Gd2Si2O7 [P2_1/c], (10-1) facet
functional: r²SCAN
surface energy γ: 0.73 J/m^2

GdFeO3 [R3c]
functional: r²SCAN+U, with HSE06's ε∞
maximum thickness-mode coupling k_t² for longitudinal bulk acoustic waves: 29.6 %
maximum longitudinal piezoelectric voltage coefficient: 80.4 mV m/N
largest ratio of the squared effective piezoelectric coefficient e31,f to the absolute permittivity: 5.3 GPa
largest squared coupling factor of the thickness-shear mode: 12.8 %

MnAl2O4 [Pnma]
functional: Boltzmann equation in r²SCAN+U
remark: without scattering by spins
κ_L,max/κ_L,min at 300 K from the r²SCAN+U phonon BTE: 2.14
lattice thermal conductivity κ_l along the lowest-conductivity direction, calculated with r²SCAN+U at 300 K: 4.50 W m⁻¹ K⁻¹
directionally averaged κ_L at 300 K (BTE, r2SCAN+U): 7.92 W m⁻¹ K⁻¹

TiV2O6 [P4_2/mnm]
functional: r²SCAN+U
remark: without LO-TO splitting
highest optical phonon frequency at Γ: 815 cm-1

HgMo3Te2Se4 [P-6m2]
functional: HSE06
calculated bandgap: 1.05 eV

In3GeO6 [Ia-3], (211) facet
functional: r²SCAN+rVV10
remark: perhaps lowered by a distortion
surface energy γ: 0.74 J/m^2

MgS [F-43m]
functional: r²SCAN
mean atomic volume: 22.6 Å^3/atom
expt.: MgS (Fm-3m): volume 17.61 Å³/atom (diffraction)

Mg2NTe [P6_3/mmc], (0001) facet
functional: r²SCAN
workfunction: 5.97 eV

Ac2Te3S2 [Cmmm]
functional: r²SCAN, from the Fermi surface
average plasma frequency: 5.84 eV

Bi3Mg2Ta3O14 [P1], gap: HSE06, wavelength: 193, period: 100, width: 30, height: 150
functional: an index that was given by hand
remark: with an index that was given by hand
extinction ratio of the wire-grid polariser at a wavelength of 193 nm: 59.5 dB
193 nm transmittance as a wire-grid polarizer: 28 %
193 nm refractive index (RI) of the film: 2.21
optical constant k of the film at 193 nm: 1.18

La2InO2 [I4/mmm]
functional: r²SCAN
phonon MFP at 50% of cumulative κ_L at 300 K from the Boltzmann transport equation with r2SCAN: 5.5 nm
relative weight of four-phonon processes in the scattering of heat-conducting phonons at 300 K (r2SCAN Boltzmann transport): 11.0 %

Ti2W3Re2Os [R-3m], (11-20) facet
functional: r²SCAN
surface energy γ: 3.32 J/m^2

BaO [F-43m]
functional: r²SCAN
ρ: 4.90 g/cm³
E_coh: 5.10 eV/atom
expt.: BaO (Fm-3m): cohesive energy 983 kJ/mol (298.15 K, enthalpy of atomisation at 298 K); BaO (rock salt, Fm-3m): density 5.992 g/cm³ (298 K, X-ray density)

Gd2CuTiO6 [P21/c]
functional: r²SCAN+U
lowest Γ-point optical vibrational wavenumber: 30 cm-1

OsIr7Al8 [Pm-3m], spin-orbit: if heavy
functional: the Boltzmann equation for a metal (on r²SCAN's electron-phonon coupling, with PBEsol's spin-orbit correction)
intrinsic (phonon-limited) resistivity ρ_e-ph at T = 300 K (r²SCAN plus SOC correction, if any): 2.30 μΩ·cm
electrical resistivity due to phonon scattering at 300 K in the direction of highest conductivity (r²SCAN plus any spin-orbit coupling correction): 2.30 μΩ·cm
ratio of worst-direction to best-direction resistivity in r2SCAN, after any SOC correction: 1.00
r2SCAN electron mean free path at 300 K, including any spin-orbit correction: 133.1 nm
Drude relaxation time at 300 K: 113.1 fs
electrical resistivity of a square nanowire 8 nm wide at 300 K (r2SCAN, with any SOC correction): 35.6 μΩ·cm

Cu2InMoO4 [R-3m], temperature: 300
functional: Boltzmann equation in PET-OMat, on a structure that the potential relaxed and DFT didn't
mean LTC at 300 K (phonon Boltzmann equation, machine-learned force field): 20.54 W m⁻¹ K⁻¹
largest principal value of the lattice thermal conductivity tensor at 300 K (machine learning interatomic potential, phonon BTE): 26.08 W m⁻¹ K⁻¹
lowest principal lattice thermal conductivity (LTC) at 300 K from a phonon BTE calculation with a machine learning potential (MLP): 17.77 W m⁻¹ K⁻¹
MLIP-based Boltzmann-transport lattice thermal conductivity anisotropy (highest/lowest direction) at 300 K: 1.47
mean lattice contribution to the thermal conductivity at 300 K with all elements monoisotopic (Boltzmann equation, machine-learnt potential): 21.35 W m⁻¹ K⁻¹
mean relative phonon linewidth at 300 K (BTE, machine-learning potential): 0.99 %